DFT results

mBEEF run on ordered BaTeSe₀.₅S₀.₅ (No. 1) finished: energy of formation = -1.50 eV/atom
DFT (r2SCAN) run on BaSr₂In₄O₉ (No. 155) finished: static permittivity = 18.8
DFT (PBEsol) run on ordered In₀.₂₅Ga₀.₇₅P₀.₅Sb₀.₅ (No. 156), -1.5% biaxial strain in the (0001) plane finished: density of states within about 0.2 eV of the Fermi level = 0.052 states/eV per atom, energy relative to the unstrained cell = 5.039 meV/atom, mean in-plane stress, positive in tension = -2.154 GPa
PET-MAD-S 1.6 (machine-learned potential) run on LiAlSe₂ (No. 115) finished: shear modulus (Hill average) = 21.72 GPa, Young's modulus (Hill average) = 55.47 GPa, elastic constant C11 = 94.27 GPa, elastic constant C12 = 9.97 GPa, elastic constant C13 = 26.79 GPa, elastic constant C33 = 60.33 GPa
DFT (r2SCAN) run on LaCaSi₄ (No. 119) finished: volume = 21.4 Å³/atom
PET-MAD-S 1.6 (machine-learned potential) run on MgBeCd₄Se₂Te₄ (No. 5), -1% uniaxial strain along [010] finished: energy relative to the unstrained cell = 0.257 meV/atom, uniaxial stress, positive in tension = -0.273 GPa
PET-OMat-S (machine-learned potential) run on Co₈Al₃C (No. 89) finished: volume = 11.4 Å³/atom
DFT (PBEsol) run on Sr₂CdO₃ (No. 164) finished: calculated smallest direct gap = 2.416 eV
DFT (r2SCAN) run on PdZn (P213) finished: density of states within about 0.2 eV of the Fermi level = 0.384 states/eV per atom
DFT (r2SCAN) run on Co4N (Pm-3m), +2% uniaxial strain along [111], other dimensions held finished: lowest optical phonon at the zone centre (negative if imaginary) = 127.2 cm⁻¹
hybrid DFT (HSE06) run on BeGa2Te3Se (P1) finished: energy of formation = -0.52 eV/atom
hybrid DFT (HSE06) run on VRhGe (No. 216) finished: calculated smallest direct gap = 1.849 eV, hole mass (harmonic mean over directions) = 0.950 m_e, shear modulus (Hill average) = 69.93 GPa, Young's modulus (Hill average) = 187.3 GPa, elastic constant C11 = 262.8 GPa, elastic constant C12 = 160.3 GPa
PET-OMat-S (machine-learned potential) run on YZr₃ (No. 187) (remark: without LO-TO splitting) finished: top optical phonon = 166 cm-1
hybrid DFT (HSE06) run on ordered Sn₀.₃₇₅Ge₀.₂₅Si₀.₃₇₅ (No. 156) finished: density of states within about 0.2 eV of the Fermi level = 0.110 states/eV per atom
hybrid DFT (HSE06) run on A15 Mo₃Pt (No. 223) finished: volume = 15.2 Å³/atom; vs experiment: volume 15.50 Å³/atom (diffraction)
SG4 run on Pb2SeS3 (Pm) (remark: doubtful: the cell and its end members may not have kept one structure) finished: energy of mixing from PbSe2 and PbS2 in the Pnnm structure = -5.538 meV/atom
PET-OMat-S (machine-learned potential) run on Ti6HfAl (P-6m2), +1% biaxial strain in the (0001) plane finished: volume = 18.0 Å³/atom
hybrid DFT (HSE06) run on AlSiO₃ (No. 162) finished: calculated band gap = 6.82 eV
mBEEF run on SrPb3S4 (R-3m), -0.5% uniaxial strain along [1-100] finished: energy relative to the unstrained cell = 0.187 meV/atom, uniaxial stress, positive in tension = -0.347 GPa
hybrid DFT (HSE06) run on TaMnCoAl (No. 216) finished: calculated smallest direct gap = 1.561 eV
hybrid DFT (HSE06) run on Ga₂AlN₂Sb (No. 156) finished: energy of formation = -0.41 eV/atom
MACE-MPA-0 (machine-learned potential) run on V2Ru (P-3m1) finished: bulk modulus = 246 GPa
PET-MAD-S 1.6 (machine-learned potential) run on TaWRu4Ir2 (C2/m) finished: shear modulus (Hill average) = 142.2 GPa, Young's modulus (Hill average) = 362.0 GPa, Poisson's ratio (Hill average) = 0.273, longitudinal speed of sound in a polycrystal = 5.236 km/s, transverse speed of sound in a polycrystal = 2.927 km/s, elastic Debye temperature = 398.5 K
hybrid DFT (HSE06) run on Ti2GaGe3 (Amm2) finished: calculated band gap = 0.00 eV